{"compound": "bismuth oxyselenide (Bi2O2Se)", "space_group": "#139", "method": "PBE", "volume [Å³/atom]": 19, "lab value": "volume 18.49 Å³/atom (diffraction)"}
{"compound": "Pb4S3Se", "space_group": "Cmmm", "system": "+3% biaxial strain in the (001) plane", "method": "HSE06", "remark": "doubtful: it includes the strain energy of another functional's geometry", "energy relative to the unstrained cell [meV/atom]": 23.61}
{"compound": "SnSi3O8", "space_group": "#71", "method": "rigid-ion Morse (force field)", "lowest optical phonon at the zone centre (negative if imaginary) [cm⁻¹]": -207.3}
{"compound": "CoNb", "space_group": "#221", "method": "PBEsol", "density [g/cm³]": 8.965, "mean distance to the nearest neighbour [Å]": 2.634, "lattice constant a [Å]": 3.041, "mean distance from the Nb site to its 8 nearest neighbours [Å]": 2.634}
{"compound": "Mo3TaS8", "space_group": "#187", "system": "-0.5% (0001) biaxial strain", "method": "GFN1-xTB (tight binding)", "remark": "doubtful: it relaxed to a cell whose proportions differ from the given one's by over 8%", "volume [Å³/atom]": 17}
{"compound": "tetragonal Ni2BaAs2", "space_group": "#139", "system": "uniaxially strained by +1.5% along [001]", "method": "PBEsol", "volume [Å³/atom]": 19}
{"compound": "TaMo2N3", "space_group": "P-6m2", "method": "PBE", "density of states within about 0.2 eV of the Fermi level [states/eV per atom]": 0.444}
{"compound": "ZrS2", "space_group": "P-3m1", "method": "HSE06", "theoretical band gap [eV]": 1.4, "lab value": "band gap 1.68 eV (C6, indirect)"}
{"compound": "Ni4GeSi", "space_group": "#187", "method": "PBEsol", "density of states within about 0.2 eV of the Fermi level [states/eV per atom]": 0.613}
{"compound": "WV", "space_group": "#65", "system": "-2% (001) biaxial strain", "method": "PBE", "volume [Å³/atom]": 14}
{"compound": "IrTaO4", "space_group": "#14", "system": "under 15 GPa", "method": "r²SCAN", "longest distance from Ta to its first shell of neighbours [Å]": 2.004, "change in volume [%]": -4.400}
{"compound": "HfTi2VO8", "space_group": "Cmm2", "method": "PBEsol", "remark": "doubtful", "density of states within about 0.4 eV of the Fermi level [states/eV per atom]": 0.274, "spin polarisation near the Fermi level [%]": 94.42}
{"compound": "Ge2BiSbTe5", "space_group": "#1", "system": "P1 configuration, 56% heteroatomic pairs", "method": "PET-OMat-S (machine-learned potential)", "bulk modulus [GPa]": 19}
{"compound": "AlInN2", "space_group": "#160", "system": "at the lattice parameters of InGaN2", "method": "PET-OMat-S (machine-learned potential)", "lowest optical phonon at the zone centre (negative if imaginary) [cm⁻¹]": 150.2}
{"compound": "SnSr2S4", "space_group": "#40", "system": "uniaxially strained by -2% along [100]", "method": "PET-OMAD-S (machine-learned potential)", "energy relative to the unstrained cell [meV/atom]": 1.213, "uniaxial stress, positive in tension [GPa]": -0.729}
{"compound": "Sn3Se2Te", "space_group": "#164", "system": "-0.75% (0001) biaxial strain", "method": "PBE", "lowest optical phonon at the zone centre (negative if imaginary) [cm⁻¹]": -42.38}
{"compound": "BaCr4O8", "space_group": "R-3", "method": "PBE+U", "lattice constant a [Å]": 5.096, "lattice constant c [Å]": 23.18}
{"compound": "Co2PtNi9", "space_group": "P4/mmm", "method": "MACE-MPA-0 (machine-learned potential)", "lowest optical phonon at the zone centre (negative if imaginary) [cm⁻¹]": 92.61}
{"compound": "caesium bromide (CsBr)", "space_group": "#221", "system": "at the lattice parameters of TlBr", "method": "GW (G0W0 from PBE)", "theoretical band gap [eV]": 6.3, "lab value": "unstrained CsBr (CsCl type, Pm-3m): band gap 7.3 eV (mostly low-temperature values)"}
{"compound": "In3Ga5Te3Se5", "space_group": "P3m1", "system": "-1.5% biaxial strain in the (0001) plane", "method": "PBE+D3(BJ)", "strain normal to the (0001) plane [%]": 0.938}
{"compound": "PdPt3Ge2Si2", "space_group": "#6", "system": "uniaxially strained by +0.8% along [100]", "method": "PET-OMAD-S (machine-learned potential)", "energy relative to the unstrained cell [meV/atom]": 0.364, "uniaxial stress, positive in tension [GPa]": 0.941}
{"compound": "W3NbS8", "space_group": "#187", "system": "-1.2% (0001) biaxial strain", "method": "GFN1-xTB (tight binding)", "energy relative to the unstrained cell [meV/atom]": 3.216, "mean in-plane stress, positive in tension [GPa]": -2.680}
{"compound": "NbTi4HfC6", "space_group": "#156", "method": "optB88-vdW", "volume [Å³/atom]": 11}
{"compound": "TiHfMgO5", "space_group": "#38", "method": "PBEsol", "transverse speed of sound in a polycrystal [km/s]": 3.476, "elastic Debye temperature [K]": 502.3}
{"compound": "Hf5Co4Ni", "space_group": "P4/mmm", "system": "+3% biaxial strain in the (001) plane, other dimensions held", "method": "LDA", "density of states within about 0.2 eV of the Fermi level [states/eV per atom]": 1.039, "largest spin moment on one atom [μB]": 0.000}
{"compound": "ilmenite-type manganese metastannate", "method": "MS2", "largest spin moment on one atom [μB]": 4.522}
{"compound": "MoEuB2", "space_group": "#74", "method": "PBE+U", "volume [Å³/atom]": 17}
{"compound": "NiPt2Fe2", "space_group": "#107", "method": "vdW-DF-cx", "density of states within about 0.2 eV of the Fermi level [states/eV per atom]": 0.922, "spin polarisation near the Fermi level [%]": -33.76, "largest spin moment on one atom [μB]": 2.808}
{"compound": "Pd3PtGe4", "space_group": "#6", "system": "-2% (001) biaxial strain", "method": "MACE-MPA-0 (machine-learned potential)", "energy relative to the unstrained cell [meV/atom]": 6.660, "mean in-plane stress, positive in tension [GPa]": -3.272}
{"compound": "VSi", "space_group": "#225", "method": "LDA", "density of states within about 0.2 eV of the Fermi level [states/eV per atom]": 0.921, "mean Fermi velocity [10⁵ m/s]": 3.731, "elastic constant C11 [GPa]": 358.4, "elastic constant C12 [GPa]": 55.22, "elastic constant C44 [GPa]": -1.29}
{"compound": "TaVSe4", "space_group": "#187", "system": "+1.6% (0001) biaxial strain", "method": "PBEsol", "net moment [μB/atom]": 0.1}
{"compound": "lanthanum aluminium oxide (LaAlO3)", "space_group": "#140", "system": "uniaxially strained by +3% along [001]", "method": "PBE", "lowest optical phonon at the zone centre (negative if imaginary) [cm⁻¹]": 27.24}